Computed values

DFT (PBEsol) predicts that ZnAgPt$_{2}$ (P4/mmm) has a K$_{0}$ of 196 GPa. DFT (PBEsol) gives TiAl3-type Pd$_{3}$V (under biaxial strain of +1% in the (001) plane) a volume per atom of 14 Å³/atom. In the lab, unstrained Pd3V (I4/mmm) shows a volume of 14.34 Å³/atom (diffraction). PET-MAD-S 1.6 (machine-learned potential) predicts that SnSi$_{5}$ (P3m1) has a volume per atom of 22 Å³/atom. DFT-LDA predicts that Al$_{4}$C$_{2}$SSe (I$\bar{4}$) has a hole effective mass m$_{h}$* harmonically averaged over directions of 0.439 m_0. DFT (PBEsol) predicts that AlTi$_{2}$C (R3m) has a ρ(300 K) of 13 micro-ohm cm. Experiment gives AlTi2C (P63/mmc) a resistivity of 36 μΩ cm (295 K). DFT (r2SCAN) gives Ir$_{7}$Os (Fm$\bar{3}$m) a theoretical density of 22.50 g/cm^3, a mean nearest-neighbour (NN) spacing of 2.716 Å, a lattice parameter along the a axis of 7.683 Å and an average nearest-neighbor distance at the 12-coordinate Os site of 2.716 Å. PBEsol+SOC predicts that PdAu (P$\bar{6}$m2) has an electronic density of states near the Fermi level (within about 0.2 eV) of 0.653 states/eV per atom. MACE-MPA-0 (machine-learned potential) gives TlHg$_{2}$CuTe$_{4}$ (Cm) a wavenumber of the lowest-lying optical phonon at the Brillouin zone centre (negative if imaginary) of 23.75 cm⁻¹. r2SCAN-L predicts that MoYRa$_{2}$O$_{6}$ (Fm$\bar{3}$m) has an electronic density of states near the Fermi level (within about 0.2 eV) of 0.414 states/eV per atom. hybrid DFT (HSE06) gives rutile germania ([110] axis strained by +2%, remaining dimensions unchanged) a calculated direct band gap of 3.551 eV. As measured, unstrained GeO2 (rutile, P42/mnm) has a band gap of 4.68 eV (10 K, optical absorption). AM05 predicts that InGa2AuAs4 (Pmm2) (remark: doubtful: it includes the strain energy of another functional's geometry) has an E$_{f}$ of -0.1 eV/atom. hybrid DFT (HSE06) predicts that rocksaline MoMgN$_{2}$ (+4.5% equibiaxial strain in (10$\bar{1}$0), other strain components zero) has a wavenumber of the lowest-lying optical phonon at the Brillouin zone centre (negative if imaginary) of 94.83 cm⁻¹. DFT (PBEsol) predicts that ordered Ga$_{0.5}$Al$_{0.5}$P (P3m1) (+3.6% [1$\bar{1}$00]/[0001] shear strain) has an energy difference ΔE with respect to the unstrained lattice of 3.175 meV/atom and a shear component of the stress tensor of 1.395 GPa. ωB97X predicts that SnCd$_{4}$SiO$_{8}$ (I$\bar{4}$) (using the Zn$_{4}$SnSiO$_{8}$ cell parameters) has a calculated direct band gap of 7.279 eV. DFT (PBEsol) gives Al$_{7}$Ru (Cmmm) (remark: without LO-TO splitting) a maximum zone-center phonon frequency (no LO-TO splitting) of 374 cm⁻¹. LAK predicts that Li$_{4}$NBr (R$\bar{3}$m) (remark: doubtful) has a hole effective mass m$_{h}$* harmonically averaged over directions of 1.104 m_0.